Computed values

formula & space group & case & method & result & measured \\
\hline
intermetallic ScRhAu$_2$ & P4/mmm & Sc-site Nb, 1 in 8 & r2SCAN & a-axis lattice constant 3.987 Å; c 4.173 Å; average bond length at the dopant site (12 nearest neighbors) 2.836 Å; relative change in volume per atom 0.257 % & - \\
Hg$_4$Zn$_3$Se$_2$Te$_5$ & Cm & Hg-site Ga (site 3 of 4), 1 in 12 & r2SCAN & a-axis lattice constant 7.623 Å; b-axis length 4.437 Å; c 25.45 Å; average bond length at the dopant site (4 nearest neighbors) 2.598 Å; relative change in volume per atom -0.385 % & - \\
LaAgSb$_2$ (lanthanum silver antimonide) & P4/nmm & - & r2SCAN & a-axis lattice constant 4.405 Å; c 11.06 Å & a = 4.391, c = 10.848 Å (tetragonal ZrCuSi2-type, powder XRD) \\
Ge$_3$Si$_{11}$C$_2$ & P1 & C-site P (next to 4 Si), 1 in 4 & r2SCAN & a-axis lattice constant 3.736 Å; b-axis length 6.423 Å; c 12.80 Å; average bond length at the dopant site (4 nearest neighbors) 2.346 Å; relative change in volume per atom 3.446 % & - \\
In4NP3 & Amm2 & Ge substituting for In (next to 4 P), 1 in 16 & r2SCAN & a-axis lattice constant 3.996 Å; b-axis length 8.027 Å; c 11.31 Å; average bond length at the dopant site (4 nearest neighbors) 2.316 Å; relative change in volume per atom -1.263 % & - \\
Hf$_2$CSn & R$\bar{3}$m & Hf-site Zr, 1 in 14 & r2SCAN & a-axis lattice constant 3.353 Å; c 21.67 Å; average bond length at the dopant site (3 nearest neighbors) 2.318 Å; relative change in volume per atom 0.297 % & - \\
Zr2Co12P7 & P-6 & Nb substituting for Zr (18-fold site), 1 in 4 & r2SCAN & a-axis lattice constant 8.826 Å; c 3.536 Å; average bond length at the dopant site (18 nearest neighbors) 2.896 Å; relative change in volume per atom -0.534 % & - \\
Y2AgGa9 & P4/mmm & - & PBEsol & a-axis lattice constant 4.191 Å; c 12.41 Å & - \\
TiTa$_2$AlC$_2$ (titanium tantalum aluminum carbide) & P6$_3$/mmc & Al-site Sn, 1 in 8 & r2SCAN & a-axis lattice constant 3.086 Å; c 18.91 Å; average bond length at the dopant site (12 nearest neighbors) 2.991 Å; relative change in volume per atom 0.656 % & - \\
intermetallic Mg$_3$TiRh$_4$ & P4/mmm & - & r2SCAN & a-axis lattice constant 4.342 Å; c 6.192 Å & - \\
AgBC4N4 & P-43m & Ru substituting for Ag, 1 in 4 & r2SCAN & a-axis lattice constant 5.691 Å; average bond length at the dopant site (4 nearest neighbors) 2.066 Å; relative change in volume per atom -2.717 % & - \\
SrIrSi3 & Fmm2 & - & r2SCAN & a-axis lattice constant 6.054 Å; b-axis length 6.076 Å; c 9.929 Å; density ρ 6.621 g/cc; average nearest-neighbour interatomic distance 2.551 Å; mean nearest-neighbor distance d$_{NN}$(Si) 2.398 Å & - \\
Si$_4$CGe$_3$ & I$\bar{4}$2m & - & r2SCAN & a-axis lattice constant 5.251 Å; c 10.38 Å & - \\
YPt2Pd3 & C2/m & Ir substituting for Pt (next to 6 Pd and 6 Pt), 1 in 12 & r2SCAN & a-axis lattice constant 9.796 Å; b-axis length 5.654 Å; c 7.818 Å; average bond length at the dopant site (12 nearest neighbors) 2.822 Å; relative change in volume per atom -0.284 % & - \\
intermetallic Mn$_3$Sn & P6$_3$/mmc & Mn-site Lu, 1 in 18 & PBEsol & a-axis lattice constant 5.464 Å; c 4.308 Å; average bond length at the dopant site (12 nearest neighbors) 2.782 Å; relative change in volume per atom 4.427 % & - \\
Sr$_4$NiO$_6$ (strontium nickel oxide) & R$\bar{3}$c & O-site Se, 8.33% Se & r2SCAN & a-axis lattice constant 9.899 Å; c 12.20 Å; mean distance between the dopant and the closest atom 1.963 Å; relative change in volume per atom 7.266 % & - \\